Computed values

DFT (r2SCAN) predicts that Ta₃Ru (#225) has a volume per atom of 16.6 A^3/atom.
MS0 predicts that CsOsF₆ (#148) has a volume per atom of 18.1 A^3/atom.
r²SCAN+SOC gives WRu (#2) a volume per atom of 14.7 A^3/atom.
DFT (PBEsol) predicts that AuAlS₂ (#13) (+1.5% uniaxial strain along [001]) has a volume per atom of 18.6 A^3/atom.
DFT (PBEsol) gives SrNbSbO₆ (#149) a volume per atom of 14.5 A^3/atom.
Experiment gives Au2S (Pn-3m) at ambient pressure a volume of 21.09 Å³/atom (diffraction). rMS-RPBEl predicts that Au₂S (#224) (at 2 GPa) has a volume per atom of 24.0 A^3/atom.
As measured, unstrained NiSi (Pnma) has a volume of 12.09 Å³/atom (diffraction). DFT (r2SCAN) predicts that MnP-type NiSi (Pnma) (-1% biaxial strain in the (100) plane) has a volume per atom of 11.8 A^3/atom.
hybrid DFT (HSE06) gives Ta₂Nb₃W (#65) a volume per atom of 17.5 A^3/atom.
DFT (LDA) gives Nb₄TeSe (#74) a volume per atom of 19.9 A^3/atom.
MACE-MPA-0 (machine-learned potential) predicts that CoAuIn₃ (#156) (at 9 GPa) has a volume per atom of 18.6 A^3/atom.
LAK gives TiCd₂Sn (#123) a volume per atom of 21.4 A^3/atom.
MACE-MPA-0 (machine-learned potential) gives HfNb₃N₄ (#25) a volume per atom of 11.0 A^3/atom.
DFT (r2SCAN) predicts that SnHfO3 (R3m) (-1.5% biaxial strain in the (0001) plane) has a volume per atom of 14.2 A^3/atom.
optPBE-vdW predicts that TaNbAsP (Imm2) has a volume per atom of 17.0 A^3/atom.
hybrid DFT (HSE06) predicts that V₃Mo₅ (#123) (-1% biaxial strain in the (001) plane) has a volume per atom of 14.2 A^3/atom.
Measurements on MgCO3 (R-3c) at ambient pressure find a volume of 9.32 Å³/atom (diffraction). PET-OMAD-S (machine-learned potential) predicts that magnesite (MgCO3) (R-3c) (at 5 GPa) has a volume per atom of 8.9 A^3/atom.
TM gives Ti₃Ir₂PdAl₃ (#189) a volume per atom of 15.1 A^3/atom.
PET-OMat-S (machine-learned potential) gives Ga₃AlN₂As₂ (#42) a volume per atom of 16.9 A^3/atom.
r²SCAN+SOC predicts that Hf₂ZrCN₂ (#156) (+3% uniaxial strain along [11-20]) has a volume per atom of 12.3 A^3/atom.
Stillinger-Weber (force field) gives Cd₄Zn₃S₆Se (#160) (+1% biaxial strain in the (0001) plane) a volume per atom of 23.2 A^3/atom.
hybrid DFT (HSE06) gives ZrAuAl (#187) a volume per atom of 18.6 A^3/atom.
DFT (PBEsol) gives RbHgAlF₆ (#149) a volume per atom of 17.6 A^3/atom.
hybrid DFT (HSE06) gives NaInO₂ (#160) a volume per atom of 12.7 A^3/atom.
As measured, LaCuS2 (P21/c) has a volume of 20.86 Å³/atom (diffraction). DFT (PBEsol) predicts that LaCuS2 (P3m1) has a volume per atom of 21.8 A^3/atom.